DFT results

monoclinic ordered Ru5Si0.5Ge0.5 (C2/m, #12) was studied in PET-OMat-S (machine-learned potential), where its formation energy equals 0.04 eV per atom.
cubic Ba2AgAs (Fm-3m, #225) was studied in BEEF-vdW, where its C44 equals 16.01 GPa, its Poisson's ratio ν_H in the Hill approximation equals 0.236, its polycrystalline longitudinal sound velocity equals 3.147 km s⁻¹, its transverse elastic wave velocity in the polycrystal equals 1.849 km s⁻¹ and its θ_D from the mean sound velocity equals 189.2 K.
trigonal VTaNb (P3m1, #156) was studied in PBEsol, where its formation energy equals 0.07 eV per atom.
tetragonal ordered Zn0.5Cd0.5O (P4/mmm, #123) (uniaxial [001] strain of +3.6%) was studied in r2SCAN, where its average strain perpendicular to the loading direction equals -1.135 %.
Within HSE06, Fe4AlGe3 (Im-3m) is found to have a DOS near E_F (about ±0.4 eV) of 0.173 states/eV per atom, a Hill shear modulus of 106.3 GPa, a Young's modulus (Voigt–Reuss–Hill average) of 276.1 GPa, a highest Γ-point phonon frequency of the simulation cell of 377.9 1/cm, a Poisson's ratio ν_H in the Hill approximation of 0.299 and a polycrystalline longitudinal sound velocity of 6.532 km s⁻¹.
Within HSE06, In3Ga2P4As (Imm2) (-1% biaxial strain in the (001) plane) is found to have a calculated band gap of 1.38 eV.
trigonal CsLiZnF6 (P312, #149) (+4.5% [11-20]/[1-100] shear strain) was studied in PET-OMat-S (machine-learned potential), where its strain energy equals 1.115 meV per atom and its shear stress equals 0.437 GPa.
rocksalt hafnium nitride (Fm-3m, #225) (+3.6% [001]/[110] shear strain) was studied in HSE06, where its calculated band gap equals 0.00 eV. Measurements on unstrained HfN (Fm-3m) find a band gap of 0 eV (a metal, no gap).
Within r2SCAN, trigonal BaNi2As2 (P-3m1, #164) is found to have a ρ of 6.535 g/cm³, an average nearest-neighbor distance of 2.470 Å, an a of 3.969 Å, a lattice constant c of 7.536 Å and an average Ba-site bond length (6 nearest neighbors) of 3.262 Å.
Within HSE06, chalcopyrite silver gallium telluride ((110) plane strained biaxially by -1.5%) is found to have a calculated direct band gap of 1.262 eV, a strain energy of 3.404 meV per atom and a ⟨σ_∥⟩ (tension positive) of -1.185 GPa. In the lab, unstrained AgGaTe2 (chalcopyrite, I-42d) shows a band gap of 1.35 eV.
Within r2SCAN+rVV10, hcp gold (P63/mmc, #194) (remark: doubtful) is found to have an avg. Fermi velocity v_F of 13.93 10⁵ m/s.
Within HSE06, triclinic Au4Se4IBr3 (P1, #1) (remark: doubtful) is found to have a m_h* (harmonic average over directions) of 1.346 m0.
Within PBEsol, monoclinic RbClF2 (C2/m, #12) is found to have an average volume per atom of 24.8 Å³ per atom.
tetragonal magnesium boron nitride (Mg3BN3) (P4/mmm, #123) (at a pressure of 10 GPa) was studied in LDA, where its calculated direct band gap equals 0.374 eV.
Li2InAlSe4 (I-4) was studied in PET-OMAD-S+D3(BJ) (machine-learned potential), where its formation energy equals -0.91 eV per atom.
tetragonal LaY4Cu (P4/mmm, #123) was studied in SevenNet-0 (machine-learned potential), where its average volume per atom equals 29.7 Å³ per atom.
orthorhombic ordered Sn0.25Si0.75 (Imm2, #44) (+1.6% [001] uniaxial strain, lateral dimensions fixed) was studied in GFN1-xTB (tight binding) (remark: without LO-TO splitting), where its maximum zone-center phonon frequency (no LO-TO splitting) equals 446 1/cm.
rhombohedral germanium diselenide (GeSe2) (R-3m, #166) was studied in HSE06+D3(BJ) (remark: doubtful: it relaxed to a cell whose proportions differ from the given one's by over 8%), where its calculated band gap equals 0.00 eV. In the lab, GeSe2 (P21/c) shows a band gap of 2.74 eV (at an unstated temperature).
Within r2SCAN+rVV10, monoclinic ScBi3Se4Te2 (Cm, #8) (remark: doubtful: it includes the strain energy of another functional's geometry) is found to have a formation energy of -0.70 eV per atom.
Within HSE06, Zn2Hg2Se3Te (P3m1) is found to have a calculated direct band gap of 0.587 eV and a m_h* (harmonic average over directions) of 0.160 m0.
Within PBEsol, orthorhombic TiMoP (Pmmn, #59) is found to have an average volume per atom of 14.4 Å³ per atom.
Within HSE06, tetragonal Sc2AsN (P4/mmm, #123) is found to have a lowest zone-centre optic mode frequency (negative when imaginary) of -236.9 1/cm.
tetragonal hafnium nitride iodide (HfNI) (P4/nmm, #129) (same cell size and shape as ThNI) was studied in B3PW91, where its calculated band gap equals 2.20 eV.
orthorhombic In2GaBSb2As2 (Pmm2, #25) was studied in PBEsol, where its lowest zone-centre optic mode frequency (negative when imaginary) equals 36.93 1/cm.